Compound, Space group, System, experiment, Theory, Remark, Result
SnSi₆C₃, Cm, -, -, GGA-PBEsol, -, formation energy 0.4 eV per atom
Ba₅In₄S₇Te₄, Imm2, -, "volume = 31.43 Å³/atom (293 K, diffraction)", GGA-PBEsol, -, volume 31 Å³ per atom
SnSi₃C₂Ge₂, Pm, P = 20 GPa, -, rev-vdW-DF2, -, volume 14 Å³ per atom
NaAuBr₂, R3̄m, P = 0.5 GPa, -, GGA-PBEsol, -, electron effective mass 0.24 electron masses
In5GaP6, P3m1, -0.75% uniaxial strain along [0001], -, PET-OMat-S+D3(BJ) (machine-learned potential), -, "energy relative to the unstrained cell 0.480 meV/atom; uniaxial stress, positive in tension -0.832 GPa"
Au, Fm-3m, -, -, GGA-PBE, -, density of states within about 0.2 eV of the Fermi level 0.276 states/eV per atom; mean Fermi velocity 13.61 10⁵ m/s
fcc lanthanum metal, Fm3̄m, -, "Debye temperature = 142 K (β, low temperature limit)", PET-OMat-S (machine-learned potential), -, elastic Debye temperature 132.2 K
AlB₂N₃, Cmc2₁, P = 12 GPa, -, r²SCAN, -, longest distance from Al to its first shell of neighbours 1.837 Å; change in volume -3.749 %
Sr₃Ru₂S₇, C2/m, -, -, r²SCAN, -, density of states within about 0.4 eV of the Fermi level 0.483 states/eV per atom
Be3Ga, P-6m2, -, -, GGA-PBEsol, -, density 3.656 g/cm³; mean distance to the nearest neighbour 2.296 Å; lattice constant a 2.451 Å; lattice constant c 8.447 Å; mean distance from the Ga site to its 12 nearest neighbours 2.654 Å
Li₂TaNbO₆, R3̄, P = 8 GPa, -, GGA-PBEsol, -, volume 10 Å³ per atom
Bi₂TeSe, P3m1, cell parameters taken from Sb₂TeSe, -, optB88-vdW, doubtful: the gap is so narrow that the bands may be crossed or inverted, calculated smallest direct gap 0.114 eV
WIr, P4/nmm, -, WIr (Pmma): volume = 14.78 Å³/atom (diffraction), PET-OMat-S (machine-learned potential), -, volume 15 Å³ per atom
GeSi₄, R3m, +1% biaxial strain parallel to (101̄0), "Si0.8Ge0.2 (alloy, amorphous): optical gap = 1.62 eV (film, hydrogenated (a-Si1-xGex:H), glow discharge)", GFN1-xTB (tight binding), -, calculated band gap 0.3 eV
Na₃SbNi₂O₆, C2/m, -, -, PBE+U, -, largest spin moment on one atom 1.770 μB
Ge2N2O, Cmc21, -, -, r²SCAN, -, calculated smallest direct gap 3.223 eV
In₂NSb, P4̄m2, -, -, PBE+D3, -, formation energy 0.2 eV per atom
In₈P₇As, Cm, -, -, PET-MAD-S 1.6 (machine-learned potential), without LO-TO splitting, highest zone-center phonon 326 cm⁻¹
AgInCuSn, Pm, P = 0.5 GPa, -, PET-OMat-S (machine-learned potential), -, volume 21 Å³ per atom
orthorhombic CaCl2, Pnnm, -, "refractive index = 1.605 (hydrophilite, at 589 nm)", GGA-PBEsol, -, lowest optical phonon at the zone centre (negative if imaginary) 34.43 cm⁻¹; mean electronic relative permittivity 2.874; long-wavelength refractive index (mean over directions) 1.695
SrCaPBr, P4/mmm, -, -, GGA-PBEsol, -, elastic constant C44 20.05 GPa
CuTlC₂O₆, R3̄, -, -, GGA-PBE, doubtful, largest spin moment on one atom 0.353 μB
CuZnSSe, P3m1, -1% biaxial strain parallel to (101̄0), -, GGA-PBE, -, "density of states within about 0.2 eV of the Fermi level 0.479 states/eV per atom; mean Fermi velocity 3.913 10⁵ m/s; energy relative to the unstrained cell 1.437 meV/atom; mean in-plane stress, positive in tension -1.003 GPa"
WMoO₆, P4/mmm, -, -, r²SCAN, -, lattice constant a 3.793 Å; lattice constant c 7.587 Å; density 5.717 g/cm³; mean distance to the nearest neighbour 1.896 Å; shortest distance from W to its first shell of neighbours 1.897 Å; longest distance from W to its first shell of neighbours 1.898 Å
Hg₃BN₃, P4/mmm, -, -, GGA-PBEsol, without LO-TO splitting, highest zone-center phonon 1598 cm⁻¹
Pb₂HfRuO₆, I4/m, -, -, GGA-PBEsol, -, density 10.20 g/cm³; mean distance to the nearest neighbour 2.117 Å; lattice constant a 5.644 Å; lattice constant c 8.071 Å; mean distance from the Pb site to its 12 nearest neighbours 2.838 Å
W₄Mo₃, Fmm2, uniaxial strain ε = -1% along [010], -, GGA-PBEsol, -, lattice constant a 3.152 Å; lattice constant b 4.404 Å; lattice constant c 31.29 Å; density 15.65 g/cm³; mean distance to the nearest neighbour 2.708 Å; shortest distance from W to its first shell of neighbours 2.708 Å
SnCdSeTe, R3m, cell parameters taken from SnGeSeTe, -, DFT-LDA, -, density of states within about 0.2 eV of the Fermi level 0.194 states/eV per atom; mean Fermi velocity 5.410 10⁵ m/s
GeSi₁₁, Pmm2, -, -, MACE-MPA-0 (machine-learned potential), -, formation energy 0.0 eV per atom
CdHgSe₂, P3m1, uniaxial strain ε = -1.2% along [11̄00], -, optB88-vdW, -, volume 31 Å³ per atom
ThSe2, Pnma, -, volume = 25.41 Å³/atom (diffraction), optB88-vdW, -, volume 26 Å³ per atom
MgO, Fm-3m, -, "shear modulus = 129 GPa (isotropic-solid value), Young's modulus = 310 GPa (at room temperature, on a single crystal), C11 = 286 GPa (single crystal, 298 K, adiabatic), C12 = 93 GPa (periclase, single crystal, 298 K, adiabatic), C44 = 155 GPa", GGA-PBE, -, shear modulus (Hill average) 117.2 GPa; Young's modulus (Hill average) 278.6 GPa; elastic constant C11 267.3 GPa; elastic constant C12 89.95 GPa; elastic constant C44 141.3 GPa